Q: What does r2SCAN give for BaSrHfSnO6 in F-43m?
A: The stiffness coefficient c11 is 323 GPa, the stiffness coefficient c12 is 92.0 GPa and the stiffness coefficient c44 is 95.6 GPa.

Q: What does r2SCAN give for tetragonal Y₃ZrIn₄ in P4/mmm, no. 123 (remark: elastically unstable)?
A: The stiffness coefficient c11 is 56.7 GPa, the stiffness coefficient c12 is 88.4 GPa, the stiffness coefficient c13 is 57.9 GPa, the stiffness coefficient c33 is 86.1 GPa, the stiffness coefficient c44 is 47.6 GPa and the stiffness coefficient c66 is 49.4 GPa.

Q: What does r2SCAN give for nadorite (PbSbO₂Cl)?
A: The stiffness coefficient c11 is 119 GPa, the stiffness coefficient c12 is 32.6 GPa, the stiffness coefficient c13 is 31.0 GPa, the stiffness coefficient c22 is 60.6 GPa, the stiffness coefficient c23 is 33.8 GPa and the stiffness coefficient c33 is 177 GPa.

Q: What does r2SCAN give for monoclinic Tl₂Ni(CN)₄ in P2₁/c, no. 14?
A: The stiffness coefficient c46 is -1.4 GPa.

Q: What does r2SCAN give for orthorhombic SrCu₂In₅ in Immm, no. 71?
A: The stiffness coefficient c44 is 31.0 GPa, the stiffness coefficient c55 is 25.0 GPa and the stiffness coefficient c66 is 35.7 GPa.

Q: What does r2SCAN+rVV10 give for cubic Cs₂PoBr₆ in Fm-3m, no. 225?
A: The stiffness coefficient c11 is 23.2 GPa, the stiffness coefficient c12 is 11.2 GPa and the stiffness coefficient c44 is 10.5 GPa.

Q: What does r2SCAN give for orthorhombic Sc₂ZrO in Cmmm, no. 65?
A: The stiffness coefficient c11 is 148 GPa, the stiffness coefficient c12 is 81.0 GPa, the stiffness coefficient c13 is 61.0 GPa, the stiffness coefficient c22 is 181 GPa, the stiffness coefficient c23 is 51.0 GPa and the stiffness coefficient c33 is 199 GPa.

Task: estimate the r2SCAN result for monoclinic Ca₂Pt₆P in C2/m, no. 12.
Answer: stiffness coefficient c46 -1.9 GPa

Task: estimate the r2SCAN result for AuGeSi in Amm2.
Answer: stiffness coefficient c11 97.9 GPa, stiffness coefficient c12 18.9 GPa, stiffness coefficient c13 119 GPa, stiffness coefficient c22 123 GPa, stiffness coefficient c23 46.4 GPa and stiffness coefficient c33 215 GPa

Experimentally, BaClF (P4/nmm) has a C11 of 71.9 GPa (sound velocities), a C12 of 28.2 GPa (sound velocities), a C13 of 31.9 GPa (sound velocities), a C33 of 65.6 GPa (sound velocities), a C44 of 20.4 GPa (sound velocities) and a C66 of 23.8 GPa (sound velocities).
Q: What does r2SCAN give for matlockite-type barium fluorochloride?
A: The stiffness coefficient c11 is 77.0 GPa, the stiffness coefficient c12 is 26.0 GPa, the stiffness coefficient c13 is 37.4 GPa, the stiffness coefficient c33 is 65.2 GPa, the stiffness coefficient c44 is 21.1 GPa and the stiffness coefficient c66 is 24.4 GPa.

Q: What does r2SCAN give for triclinic NH₄Zn₄(NH₃)(PO₄)₃ in P-1, no. 2?
A: The stiffness coefficient c24 is -0.7 GPa, the stiffness coefficient c25 is 3.5 GPa, the stiffness coefficient c26 is 1.9 GPa, the stiffness coefficient c34 is -6.5 GPa, the stiffness coefficient c35 is -1.6 GPa and the stiffness coefficient c36 is -1.7 GPa.

Q: What does r2SCAN give for monoclinic Sc₃CoAl in C2/m, no. 12?
A: The stiffness coefficient c11 is 128 GPa, the stiffness coefficient c12 is 66.5 GPa, the stiffness coefficient c13 is 40.2 GPa, the stiffness coefficient c22 is 108 GPa, the stiffness coefficient c23 is 63.0 GPa and the stiffness coefficient c33 is 94.9 GPa.

Q: What does r2SCAN+U give for monoclinic Sr₂FeAs₂O₆ in C2/m, no. 12?
A: The stiffness coefficient c46 is -1.4 GPa.

Q: What does r2SCAN give for RhPd4Al5 in P4/mmm?
A: The stiffness coefficient c11 is 221 GPa, the stiffness coefficient c12 is 154 GPa, the stiffness coefficient c13 is 165 GPa, the stiffness coefficient c33 is 204 GPa, the stiffness coefficient c44 is 98.1 GPa and the stiffness coefficient c66 is 93.4 GPa.

Q: What does r2SCAN give for rhombohedral Ag₇Nb(SO₄)₆ in R-3, no. 148?
A: The stiffness coefficient c11 is 71.3 GPa, the stiffness coefficient c12 is 41.1 GPa, the stiffness coefficient c13 is 38.5 GPa, the stiffness coefficient c33 is 52.6 GPa, the stiffness coefficient c44 is 17.1 GPa and the stiffness coefficient c14 is -5.5 GPa.

Task: estimate the r2SCAN result for orthorhombic Sc₂Co₂Ga in Immm, no. 71.
Answer: stiffness coefficient c44 26.5 GPa, stiffness coefficient c55 51.8 GPa and stiffness coefficient c66 63.8 GPa

Task: estimate the r2SCAN+rVV10 result for monoclinic La₄SbAs₂Te in P2/m, no. 10.
Answer: stiffness coefficient c11 114 GPa, stiffness coefficient c12 34.2 GPa, stiffness coefficient c13 49.0 GPa, stiffness coefficient c22 113 GPa, stiffness coefficient c23 49.0 GPa and stiffness coefficient c33 100 GPa

Q: What does r2SCAN+rVV10 give for tetragonal Cd₄BeTe₅ in I-4, no. 82?
A: The stiffness coefficient c16 is 6.2 GPa.

Q: What does r2SCAN+rVV10 give for monoclinic HfTiS₆ in Pm, no. 6?
A: The stiffness coefficient c11 is 116 GPa, the stiffness coefficient c12 is 22.9 GPa, the stiffness coefficient c13 is 10.9 GPa, the stiffness coefficient c22 is 171 GPa, the stiffness coefficient c23 is 17.8 GPa and the stiffness coefficient c33 is 55.8 GPa.

Q: What does r2SCAN+U give for tetragonal CoMnAlO₄ in P4₁22, no. 91?
A: The stiffness coefficient c11 is 319 GPa, the stiffness coefficient c12 is 114 GPa, the stiffness coefficient c13 is 163 GPa, the stiffness coefficient c33 is 269 GPa, the stiffness coefficient c44 is 103 GPa and the stiffness coefficient c66 is 52.4 GPa.

Q: What does r2SCAN+rVV10 give for monoclinic XeF₃ in P2₁/c, no. 14?
A: The stiffness coefficient c44 is 6.1 GPa, the stiffness coefficient c55 is 11.7 GPa, the stiffness coefficient c66 is 13.3 GPa, the stiffness coefficient c15 is 4.2 GPa, the stiffness coefficient c25 is 0.0 GPa and the stiffness coefficient c35 is -0.5 GPa.

Task: estimate the r2SCAN result for LaNi4Ga in P-6m2.
Answer: stiffness coefficient c11 200 GPa, stiffness coefficient c12 105 GPa, stiffness coefficient c13 93.6 GPa, stiffness coefficient c33 266 GPa and stiffness coefficient c44 59.1 GPa

Task: estimate the r2SCAN result for hexagonal Y₃Mg₃CuAgZn in P-6, no. 174.
Answer: stiffness coefficient c11 89.7 GPa, stiffness coefficient c12 39.6 GPa, stiffness coefficient c13 53.9 GPa, stiffness coefficient c33 78.0 GPa and stiffness coefficient c44 43.2 GPa

Task: estimate the r2SCAN result for tetragonal Ti₄CoZn in P4/mmm, no. 123.
Answer: stiffness coefficient c11 231 GPa, stiffness coefficient c12 66.2 GPa, stiffness coefficient c13 105 GPa, stiffness coefficient c33 163 GPa, stiffness coefficient c44 99.8 GPa and stiffness coefficient c66 56.3 GPa